Calculated properties

According to r2SCAN meta-GGA, Ti3AlC (Pm-3m) (remark: doubtful: it includes the strain energy of another functional's geometry) has a ΔE_f of -0.69 eV per atom. At the r2SCAN meta-GGA level, a sheet of PbBr2 (two layers, parallel, Br over Br) shows a conduction band minimum below the vacuum level of 4.10 eV. At the GGA-PBE level, cubic perovskite CsHgF3 shows a density of 6.355 g/cm^3, a ⟨d_NN⟩ of 2.530 Å, an a of 4.673 Å and a mean interatomic distance between mercury and its 6 nearest neighbouring atoms of 2.336 Å. When CsHgF3 (Pm-3m) is measured, a = 4.57 Å (diffraction). According to GGA-PBEsol, CoCuAs2P2 (P-1) (superlattice with a 2 + 2 repeat) (remark: doubtful: it includes the strain energy of another functional's geometry) has a ΔE_f of -0.18 eV per atom. According to HSE06 hybrid DFT, ordered MgS0.5Te0.25Se0.25 (R3m) (superlattice with a 1 + 1 repeat) has a theoretical bandgap energy of 2.18 eV. According to DFT-LDA, CoNi3Si8 (C2/m) has an a of 12.50 Å, a unit-cell parameter b of 3.773 Å, a cell parameter along the c axis of 6.512 Å, a density of 5.052 g/cm^3, a ⟨d_NN⟩ of 2.289 Å and a β angle of the conventional unit cell of 100.2 degrees. According to optB88-vdW, Pd2CoNiSi4 (P4mm) (superlattice with a 1 + 1 repeat) has a theoretical bandgap energy of 0.00 eV. According to HSEsol, an ultrathin sheet of molybdenum(IV) telluride (bilayer, parallel stacking, Te over Te) has a conduction band minimum below the vacuum level of 3.74 eV.